Computed values

Task: estimate the OFR2 result for HfZr2PtAu2Al3 [Amm2].
Answer: atomic volume 18 Å^3/atom

Task: estimate the PET-OMat-S (machine-learned potential) result for CdHgZn2S4 (cadmium mercury zinc sulfide) [Ama2].
Answer: atomic volume 23 Å^3/atom

Q: What does vdW-DF give for SnMg2S3 (tin magnesium sulfide) [P3m1]?
A: The atomic volume is 28 Å^3/atom.

Q: What does r²SCAN+D3(BJ)-ATM give for C7H5As [Pc]?
A: The atomic volume is 12 Å^3/atom.

Task: estimate the GGA-PBEsol result for SrMnInP (strontium manganese indium phosphide) [P4/nmm].
Answer: atomic volume 22 Å^3/atom

Q: What does GGA-PBEsol give for Rb2UBr6 (rubidium uranium bromide) [Fm-3m] (+3% isotropic strain within the (001) plane)?
A: The atomic volume is 36 Å^3/atom.

Q: What does r²SCAN+rVV10 give for Sn2ReS2Se4 [P3m1]?
A: The atomic volume is 23 Å^3/atom.

Task: estimate the r²SCAN result for IrMoO5 (iridium molybdenum oxide) [Amm2].
Answer: atomic volume 13 Å^3/atom

Task: estimate the rMS-RPBEl result for intermetallic Nb6MnAl [Pm-3].
Answer: atomic volume 17 Å^3/atom

Task: estimate the r²SCAN result for Hf2Ni2AlAs (hafnium nickel aluminum arsenide) [I-42d].
Answer: atomic volume 17 Å^3/atom

Task: estimate the GGA-PBEsol result for Ir3Fe [Cmcm] (+1% biaxial strain in the (001) plane).
Answer: atomic volume 14 Å^3/atom

Task: estimate the GGA-PBEsol result for CuScF4 (copper scandium fluoride) [P-43m] (at a pressure of 4 GPa).
Answer: atomic volume 15 Å^3/atom

Task: estimate the HSE result for intermetallic Pt3In [I4/mmm] (uniaxial strain ε = +2.4% along [110]).
Answer: atomic volume 16 Å^3/atom
When unstrained Pt3In (Pm-3m) is measured, the volume is 15.86 Å³/atom (diffraction).

Task: estimate the GGA-PBEsol result for intermetallic SrCaMg2Ag4 [Pmm2] (+1.2% isotropic strain within the (010) plane).
Answer: atomic volume 24 Å^3/atom

Task: estimate the MACE-MPA-0+D3(BJ) (machine-learned potential) result for CH4N2Se [P21/c] (remark: doubtful: it relaxed to a cell whose proportions differ from the given one's by over 8%).
Answer: atomic volume 13 Å^3/atom

Task: estimate the r²SCAN result for BaHfPb2O6 (barium hafnium lead oxide) [F-43m].
Answer: atomic volume 15 Å^3/atom

Q: What does r²SCAN+SOC give for Zr4Ti4CuAg3 [I4mm]?
A: The atomic volume is 19 Å^3/atom.

Task: estimate the rev-vdW-DF2 result for MoOCl4 [I4].
Answer: atomic volume 23 Å^3/atom

Task: estimate the BLYP result for ZnSr2PAs [Cmc21].
Answer: atomic volume 28 Å^3/atom

Task: estimate the EAM (force field) result for intermetallic Fe5Co2 [C2/m].
Answer: atomic volume 12 Å^3/atom

Q: What does r²SCAN give for 6H-SiC [P63mc]?
A: The atomic volume is 10 Å^3/atom.
In the lab, it shows a volume of 10.36 Å³/atom (6-layer polytype, diffraction).

Task: estimate the DFT-LDA result for K2N2Cl [C2/m].
Answer: atomic volume 21 Å^3/atom

Task: estimate the HSE result for NbRuCo [P63/mmc].
Answer: atomic volume 13 Å^3/atom

Q: What does GGA-PBEsol give for Ni8AuAgSn2 [P3m1]?
A: The atomic volume is 13 Å^3/atom.